Computed values

crystal	symmetry	system	method	remark	result	experiment
Pb₃Zn₂S₂Te₃	Imm2	-	PET-OMat-S (machine-learned potential)	-	volume 35.0 Å³ per atom	-
Zr₆C	P3̄1m	-	HSE06	-	density of states within about 0.2 eV of the Fermi level 0.501 states/eV per atom; shear modulus (Hill average) 64.70 GPa; Young's modulus (Hill average) 161.6 GPa; elastic constant C11 195.5 GPa; elastic constant C12 62.75 GPa; elastic constant C13 61.33 GPa	-
Ta3WB4	P-1	-	r²SCAN	-	formation energy -0.75 eV per atom	-
Co₂PdFe₄	I4mm	+0.8% biaxial strain parallel to (110)	PBEsol	-	net magnetic moment 2.03 μB per atom	-
hexagonal close-packed magnesium metal	-	+3% biaxial strain parallel to (0001)	TPSS	doubtful: the k-mesh, or the interpolation on it, may be too coarse	volume 23.8 Å³ per atom	unstrained Mg (P63/mmc): volume 23.24 Å³/atom (diffraction)
FeCo₂Al₃	I4/mmm	I4/mmm ordered phase, 56% dissimilar pairs	r²SCAN	-	volume 11.3 Å³ per atom	-
akimotoite (MgSiO3)	R-3	-	DD-RSH-CAM	-	calculated smallest direct gap 10.35 eV	MgSiO3 (enstatite, Pbca): band gap 8.8 eV (300 K, normal-incidence specular reflectance)
WCu2Al	P4/mmm	-	HSE06	-	formation energy 0.10 eV per atom	-
Ag3HfF7	Cm	-2.4% uniaxial strain along [100]	PBEsol	doubtful	hole mass (harmonic mean over directions) 5.801 m_e	-
MgZnCu₂N	P4/mmm	-	HSEsol	-	calculated band gap 0.00 eV	-
MgV₂O₄	I4₁/amd	pressure: 5 GPa	BLYP	-	largest spin moment on one atom 1.536 μB	MgV2O4 (I41/amd) at ambient pressure: ordered moment 0.7 μB (for V, neutron diffraction)
Au₉InSn₂	P6̄m2	-3% biaxial strain parallel to (0001)	LDA	-	density of states within about 0.4 eV of the Fermi level 0.326 states/eV per atom	-